First-principles data

Within r²SCAN+U, BaMn6O12 [C2/m] is found to have a ΔEf of -2.12 eV per atom.
Bi3InS6 [R3m] was studied in HSE06+D3, where its ΔEf equals -0.46 eV per atom.
ordered W0.25Mo0.75 [Pm-3n] was studied in r²SCAN, where its ΔEf equals 0.10 eV per atom.
Cu2In2TeS3 [C2] was studied in r²SCAN, where its ΔEf equals -0.54 eV per atom.
Within r²SCAN, ScGa2 [Cmmm] is found to have a ΔEf of -0.57 eV per atom.
Within r²SCAN, Ta4CoC2 [P6_3/mmc] is found to have a ΔEf of -0.48 eV per atom.
Within r²SCAN, AgAlGeO4 [R3c] is found to have a ΔEf of -1.93 eV per atom.
Within r²SCAN, milotaite (PdSbSe) is found to have a ΔEf of -0.44 eV per atom.
Within r²SCAN, scandium monotelluride (ScTe) [P6_3/mmc] is found to have a ΔEf of -1.32 eV per atom.
Cd3BeS4 [I-42m] was studied in r²SCAN, where its ΔEf equals -0.89 eV per atom.
ZnSnAsP [I2_12_12_1] was studied in r²SCAN+rVV10, where its ΔEf equals -0.25 eV per atom.
Within r²SCAN+rVV10, ZnInAsTe [I2_12_12_1] is found to have a ΔEf of -0.41 eV per atom.
Within r²SCAN, Hf3SiC2 [P6_3/mmc] is found to have a ΔEf of -0.95 eV per atom.
La3CI5 [P-1] was studied in r²SCAN+rVV10, where its ΔEf equals -1.53 eV per atom.
Within r²SCAN, ErAuAl4Ge2 [R-3m] is found to have a ΔEf of -0.50 eV per atom.
MnSb2Se4 [C2/m] was studied in r²SCAN+rVV10, where its ΔEf equals -0.47 eV per atom.
Within r²SCAN, ScZr2Bi [Cmcm] is found to have a ΔEf of -0.46 eV per atom.
pyrochlore bismuth stannate [Fd-3m] was studied in r²SCANh, where its ΔEf equals -1.58 eV per atom.
Within r²SCAN, Ag2HgSiS4 [Pna21] is found to have a ΔEf of -0.43 eV per atom.
gadolinium pyrosilicate (Gd2Si2O7) [P2_1/c] was studied in r²SCAN, where its ΔEf equals -3.43 eV per atom.
Within r²SCAN+rVV10, tetragonal thallium indium diselenide [I4/mcm] is found to have a ΔEf of -0.67 eV per atom.
Within r²SCAN, TbNbRu2 [P4/mmm] is found to have a ΔEf of -0.38 eV per atom.
Tl2CeCu2S4 [C2/m] was studied in r²SCANh, where its ΔEf equals -1.01 eV per atom.
Within r²SCAN, La5Pt2 [C2/c] is found to have a ΔEf of -0.79 eV per atom.
chalcopyrite zinc silicon nitride was studied in r²SCAN, where its ΔEf equals -0.96 eV per atom.
Ba3CaGe3 [Cmcm] was studied in r²SCAN, where its ΔEf equals -0.64 eV per atom.
Y2In2Se5 [P3m1] was studied in r²SCAN+rVV10, where its ΔEf equals -1.38 eV per atom.
ordered AlSb0.5As0.5 [I-42d] was studied in r²SCAN, where its ΔEf equals -0.43 eV per atom.
Cu6As4S9 [P1] was studied in r²SCAN+rVV10, where its ΔEf equals -0.27 eV per atom. In experiments on Cu6As4S9 (P1), the formation enthalpy is -0.237 eV per atom (at 298 K, by electromotive force measurements).
Within r²SCAN+rVV10, PZT 20/80 (Pb5ZrTi4O15) [Cmm2] is found to have a ΔEf of -2.63 eV per atom.
Within r²SCAN+rVV10, K2NiF4-type CaNdAlO4 [I4mm] is found to have a ΔEf of -3.55 eV per atom.
LiYMgMoO6 [P21] was studied in r²SCAN, where its ΔEf equals -2.83 eV per atom.